Calculated properties

Ti3HfC2N2 (Cmmm) | optB88-vdW (remark: doubtful: it includes the strain energy of another functional's geometry) | heat of formation: -1.5 eV/atom
YNbO4 (I41/amd) | TPSS (remark: doubtful: it includes the strain energy of another functional's geometry) | heat of formation: -3.0 eV/atom
tetragonal HfNi<sub>2</sub>P<sub>2</sub> (I4/mmm) | r²SCAN | min. optical phonon freq. at Γ (imag. as negative): 119.5 cm^-1
rhombohedral BaRh<sub>2</sub>Cd (R-3m) | PBEsol+DMFT | maximum long-time d-shell magnetic moment in the paramagnetic phase: 0.119 Bohr magnetons | largest unscreened (instantaneous) d-shell local moment: 1.092 Bohr magnetons | effective mass enhancement: 1.264
SrSnSeO6 (P312) | r²SCAN | min. optical phonon freq. at Γ (imag. as negative): 127.8 cm^-1 | ⟨ε<sub>∞</sub>⟩: 3.330 | orientationally averaged refractive index in the long-wavelength limit: 1.825 | signed birefringence (n<sub>ε</sub> − n<sub>ω</sub>): -0.172
monoclinic La<sub>2</sub>GaSbTe<sub>6</sub> (Cm) | HSE06+D3(BJ) (remark: doubtful: this method may have relaxed the cell to another structure than the given one) | calculated energy gap: 0.7 eV
monoclinic BaRuCdH<sub>6</sub> (Cm) | GGA-PBEsol | hole eff. mass (directional harmonic avg.): 1.519 m_e | Voigt–Reuss–Hill shear modulus: 25.51 GPa | polycrystalline Young's modulus (Hill): 65.83 GPa | polycrystalline Poisson's ratio ν (Hill average): 0.290 | longitudinal sound velocity v<sub>l</sub> (polycrystalline): 3.912 km s⁻¹
orthorhombic zirconium germanate (ZrGeO<sub>4</sub>) (Cmmm) | GGA-PBEsol (remark: without LO-TO splitting) | highest optical phonon frequency at Γ: 781 cm^-1; vs observed: ZrGeO4 (I41/a): highest zone-centre phonon 802 cm⁻¹ (powder, Raman spectroscopy)